Calculated properties

We ran MS0 on vanadium titanium molybdenum sulfide (VTiMoS6) (P3m1) and found that its net moment is 0.11 μB per atom.
We ran HSE12s on the Mo-Pt compound MoPt2 (Immm) (at a pressure of 8 GPa) and found that its volume is 14.4 Å³ per atom. Measurements on MoPt2 (Immm) at ambient pressure find a volume of 15.06 Å³/atom (diffraction).
When BaCa3O4 (Cmmm) (at 4.5 GPa) is calculated with hybrid DFT (HSE06), the calculated band gap is 4.26 eV.
We ran DFT (LDA) on strontium titanium iron oxide (Sr3TiFe2O9) (P4/mmm) and found that its net moment is 0.44 μB per atom.
When Ga4BP5 (R3m) is calculated with DFT (PBEsol), the mean electron mass is 0.24 electron masses.
When FeAgO4 (I-4) (-0.8% biaxial strain in the (100) plane) is calculated with DFT (LDA), the density of states within about 0.2 eV of the Fermi level is 0.628 states/eV per atom, the spin polarisation near the Fermi level is 58.48 % and the largest spin moment on one atom is 0.589 μB.
When MoNi2Ga (P4/mmm) is calculated with MS2, the energy of formation is -0.20 eV per atom.
We ran r2SCAN+rVV10 on ordered Mo0.25W0.75Te2 (Imm2) ((010) in-plane biaxial strain of +1%) and found that its volume is 26.2 Å³ per atom.
When Mg5ZnS4Te2 (P3m1) is calculated with MACE-MPA-0+D3(BJ) (machine-learned potential), the energy of formation is -1.10 eV per atom.
We ran PET-OMAD-S (machine-learned potential) on ordered AlP0.5As0.5 (R3m) ((10-10) in-plane biaxial strain of -1.6%) and found that its volume is 21.2 Å³ per atom.
When Fe3Co3Pt2 (Fmmm) is calculated with DFT (PBEsol), the net moment is 1.70 μB per atom.
We ran DFT (r2SCAN) on CaWO4 (I41/a) (+1% biaxial strain in the (100) plane) (remark: doubtful) and found that its hole mass (harmonic mean over directions) is 2.150 m_e.